| Formula | Space group | Case | Method | Remark | Result | experimental value |
|---|---|---|---|---|---|---|
| SrNiH6 | R-3m | - | DFT-HSE06 | - | calculated minimum direct energy gap 3.617 eV; median photon energy of the optical transitions 6.635 eV | - |
| monoclinic In4AlP2Sb3 | C2 | - | B3LYP | - | calculated minimum direct energy gap 1.104 eV | - |
| orthorhombic Ga2BPAs2 | Imm2 | +3% biaxial strain in the (001) plane, other dimensions held | GW (G0W0@r2SCAN) | - | calculated minimum direct energy gap 1.327 eV | - |
| trigonal Ca3In3Sn2VO14 | P321 | - | DFT-HSE06 | - | calculated minimum direct energy gap 3.047 eV; median photon energy of the optical transitions 8.675 eV | - |
| GeSiO4 | I41md | -1.5% biaxial strain in the (001) plane | optB88-vdW | - | calculated minimum direct energy gap 3.520 eV | - |
| monoclinic BaGeAs2O8 | C2/m | +1.6% biaxial strain in the (001) plane | HSE12 | - | calculated minimum direct energy gap 5.497 eV; median photon energy of the optical transitions 12.73 eV | - |
| rhombohedral BaPbScNbO6 | R3 | - | DD-RSH-CAM | - | calculated minimum direct energy gap 4.983 eV | - |
| trigonal CaH2S2 | P-3m1 | on the lattice of SrH2S2 | r2SCAN+rVV10 | - | calculated minimum direct energy gap 4.020 eV | - |
| trigonal Cd2SeTe | P3m1 | +1.5% shear strain between [0001] and [11-20] | DFT (LDA) | doubtful: the gap is so narrow that the bands may be crossed or inverted | calculated minimum direct energy gap 0.065 eV | - |
| tetragonal Mg2GeO4 (magnesium orthogermanate) | I4/mmm | - | DFT-HSE06 | - | calculated minimum direct energy gap 4.995 eV; median photon energy of the optical transitions 12.86 eV | Mg2GeO4 (spinel, Fd-3m): optical gap 5.1 eV (film, spectroscopic ellipsometry) |
| orthorhombic MgCdSe2 | Amm2 | +1% biaxial strain in the (100) plane | WC | - | calculated minimum direct energy gap 1.255 eV | - |
| SiCl4 | I-43m | - | HSE06+D3 | - | calculated minimum direct energy gap 7.677 eV; elastic constant C11 2.43 GPa; elastic constant C12 3.22 GPa; elastic constant C44 3.22 GPa | - |
| triclinic C4H8N3O4P | P1 | - | MN12-SX | - | calculated minimum direct energy gap 4.729 eV | - |
| ilmenite-type zinc metastannate | - | -3% uniaxial strain along [0001], other dimensions held | TASK | - | calculated minimum direct energy gap 3.309 eV | unstrained ZnSnO3 (R-3): band gap 3.7 eV (powder, optical absorption) |
| monoclinic C7H8N4S | P21 | - | DD-RSH-CAM | - | calculated minimum direct energy gap 5.416 eV | - |
| orthorhombic Cu2ZnGeTe4 | Ama2 | -0.75% uniaxial strain along [010] | DFT-HSE06 | - | calculated minimum direct energy gap 0.360 eV | - |